| crystal | space group | case | method | remark | result | lab value |
|---|---|---|---|---|---|---|
| trigonal Ga$_{3}$NPAs | P3m1 | under biaxial strain of +1.2% in the (11$\bar{2}$0) plane | PET-OMAD-S (machine-learned potential) | - | volume 18.1 Å^3/atom | - |
| cubic Au | Im$\bar{3}$m | - | GGA-PBE | - | near-Fermi-level density of states (DOS, window half-width ≈ 0.2 eV) 0.292 states/eV per atom; mean carrier speed at the Fermi energy 13.73 10⁵ m/s; C11 130.0 GPa; C12 139.4 GPa; C44 53.81 GPa; arithmetic mean of the Voigt and Reuss shear moduli 19.29 GPa | Au (Fm-3m): shear modulus 27 GPa (approximate value) |
| rhombohedral PtCo$_{3}$SnS$_{2}$ | R$\bar{3}$m | +1.6% strain applied along the [0001] axis | PET-OMat-S (machine-learned potential) | - | elastic strain energy 1.757 meV atom⁻¹; σ (uniaxial, tension positive) 2.356 GPa | - |
| tetragonal ScNbS$_{4}$ | I$\bar{4}$ | - | PBE+D3(BJ) | - | enthalpy of formation -1.13 eV/atom | - |
| Sr2HfNbO6 | P4/mmm | - | GGA-PBEsol | doubtful: it includes the strain energy of another functional's geometry | enthalpy of formation -3.13 eV/atom | - |
| hexagonal Ag$_{2}$V$_{3}$S$_{6}$Te | P$\bar{6}$2m | - | MS2 | - | calculated band gap 0.00 eV | - |
| GaAlP2 | R3m | +3% biaxial strain in the (0001) plane | GFN1-xTB (tight binding) | - | elastic strain energy 17.56 meV atom⁻¹; mean in-plane stress σ$_{∥}$ (positive = tensile) 4.067 GPa | - |
| rhombohedral Ni$_{3}$PSn$_{2}$Cl | R3m | - | vdW-DF-C09 | - | calculated band gap 0.00 eV | - |
| In3Al2As3Sb2 | R3m | - | PET-OMat-S (machine-learned potential) | - | bulk modulus B 47 GPa | - |
| trigonal W$_{2}$SnS$_{6}$ | P3m1 | - | PBE+D3(BJ) | - | lattice parameter a 3.293 Å; unit cell dimension c 18.00 Å; density 6.667 g cm⁻³; average nearest-neighbour interatomic distance 2.466 Å; minimum first-shell distance around S 2.437 Å; maximum distance from S to its first-shell neighbors 2.523 Å | - |
| hexagonal NbSSe | P$\bar{6}$m2 | ordering with P$\bar{6}$m2 symmetry, 5% of pairs unlike | GGA-PBEsol | doubtful: it includes the strain energy of another functional's geometry | relative energy taking the P$\bar{6}$m2 atomic ordering with 30% unlike-species pairs as zero -2.712 meV atom⁻¹ | - |
| rhombohedral ordered MgS$_{0.5}$Se$_{0.5}$ | R$\bar{3}$m | - | GGA-PBE | - | lattice parameter a 3.793 Å; unit cell dimension c 18.59 Å; density 3.432 g cm⁻³; average nearest-neighbour interatomic distance 2.665 Å | - |
| trigonal NaYCr$_{3}$O$_{8}$ | P3m1 | - | PBE+U | - | magnetization M 0.46 Bohr magnetons per atom | - |
| tetragonal LiAuRe$_{2}$O$_{8}$ | I$\bar{4}$ | - | GGA-PBEsol | - | density 7.465 g cm⁻³; average nearest-neighbour interatomic distance 1.847 Å; lattice parameter a 5.374 Å; unit cell dimension c 10.85 Å; mean Li-site bond distance (CN = 8) 2.473 Å | - |
| BiSbSe2Te | R3m | - | PBE0@PBE | - | calculated band gap 1.17 eV | BiSbSe2Te (alloy, R-3m): band gap 0.16 eV (300 K, onset of infrared transmittance) |
| Cr3SnO8 | Pmmm | - | PET-OMat-S (machine-learned potential) | - | volume 10.7 Å^3/atom | - |
| Mg2Zn3S4Se | R3m | +4.5% uniaxial strain along [11-20] | GGA-PBE | - | calculated E$_{g}$ (direct) 1.586 eV | - |
| monoclinic Te | C2/m | - | MS2 | - | mean carrier speed at the Fermi energy 5.783 10⁵ m/s | - |
| tetragonal Ba$_{2}$ZrTiO$_{6}$ | P4/mmm | - | GGA-PBE | doubtful: it includes the strain energy of another functional's geometry | enthalpy of formation -3.16 eV/atom | - |
| monoclinic Ti$_{4}$W$_{3}$IrSi$_{8}$ | Pm | +1% strain applied along the [010] axis | PET-MAD-S 1.6 (machine-learned potential) | doubtful: it relaxed to a cell whose proportions differ from the given one's by over 8% | volume 14.3 Å^3/atom | - |
| tetragonal SnTi$_{3}$Se$_{8}$ | P$\bar{4}$ | - | SevenNet-0 (machine-learned potential) | - | volume 29.6 Å^3/atom | - |
| WO3 | P4/nmm | - | optB88-vdW | - | C33 197.4 GPa; C44 58.99 GPa | - |
| Mg3Sb2 | P-3m1 | - | LAK | - | volume 26.9 Å^3/atom | volume 26.18 Å³/atom (diffraction) |
| rhombohedral Ga$_{7}$Te$_{10}$ | R32 | at a pressure of 2 GPa | GGA-PBEsol | - | CBM effective mass 0.33 m_0 | - |